formula, space group, system, method, remark, atomic volume [Å^3/atom], expt.
MnCoNi2, Pmmm, -2.4% biaxial strain in the (001) plane, DFT (LDA), not the ground state; doubtful, 9.7, -
Ag-Cu-Sn compound Ag2CuSn, Pmm2, under biaxial strain of +2% in the (001) plane, MACE-MPA-0 (machine-learned potential), -, 18.1, -
V3S4 (trivanadium tetrasulfide), P63/m, -, DFT-PBE, -, 16.6, "volume 16.91 Å³/atom (170 K, diffraction)"
Mg3ZnTe4, P-43m, +2% biaxial strain in the (111) plane, DFT-PBE, -, 34.0, -
ordered AlSe0.75S0.25, P3m1, under biaxial strain of -0.5% in the (0001) plane, DFT (LDA), -, 23.0, -
cesium iron zirconium oxide CsFeZrO4, Imm2, -, PBE+U, -, 22.2, -
cubic diamond (carbon), -, -, WC, -, 5.6, "volume 5.67 Å³/atom (313 K, diffraction)"
manganese niobium arsenide MnNbAs2, P-3m1, under biaxial strain of +2% in the (0001) plane, MACE-MPA-0 (machine-learned potential), -, 17.3, -
ZnSe (zinc(II) selenide), R3m, -, DFT-PBEsol, -, 22.4, ZnSe (F-43m): volume 22.76 Å³/atom (diffraction)
copper cadmium sulfide CuCdS2, P-4m2, -, MACE-MPA-0 (machine-learned potential), -, 21.7, -
ruthenium silver oxide RuAgO3, Fd-3m, [111] axis strained uniaxially by +1%, PET-OMAD-S (machine-learned potential), -, 12.4, -
ZrSi4C3Ge2, R3m, at 6 GPa, GFN1-xTB (tight binding), doubtful: this method may have relaxed the cell to another structure than the given one, 15.3, -
iridium cobalt silicide IrCoSi2, P21, -, DFT-PBEsol, -, 12.0, -
chalcopyrite CuGaSe2, I-42d, -0.8% biaxial strain in the (001) plane, DFT-PBEsol, -, 21.4, "unstrained CuGaSe2 (I-42d): volume 21.76 Å³/atom (293 K, diffraction)"
Ir-Ni compound IrNi3, Pmm2, -, DFT-PBEsol, -, 11.5, -
cubic perovskite BZO, -, [111] axis strained uniaxially by +2.4%, vdW-DF2, -, 16.2, unstrained BaZrO3 (Pm-3m): volume 14.73 Å³/atom (diffraction)
HfSSe, P3m1, under biaxial strain of +3% in the (0001) plane, r2SCAN+D3(BJ), -, 24.7, -
HfSnS2Se2, P3m1, at 4 GPa, DFT (LDA), -, 21.0, -
Dy-Zr-V-Ga compound DyZrV2Ga2, Amm2, -, DFT-PBE, -, 18.1, -
ordered In0.2Ga0.8As0.2Sb0.8, R3m, under biaxial strain of +1% in the (0001) plane, DFT-PBEsol, -, 29.0, -
Ta4NbN5, Amm2, -, CHGNet 0.3.0 (machine-learned potential), -, 10.9, -
tantalum niobium nitride TaNb2N3, P-62m, -, PET-OMAD-S (machine-learned potential), -, 10.4, -
ordered In0.2Ga0.2Al0.6P, Imm2, under biaxial strain of +1.2% in the (010) plane, PET-OMat-S (machine-learned potential), -, 22.3, -
NiFe, R-3m, +1.6% biaxial strain in the (0001) plane, EAM (force field), -, 10.9, unstrained NiFe (P4/mmm): volume 11.49 Å³/atom (diffraction)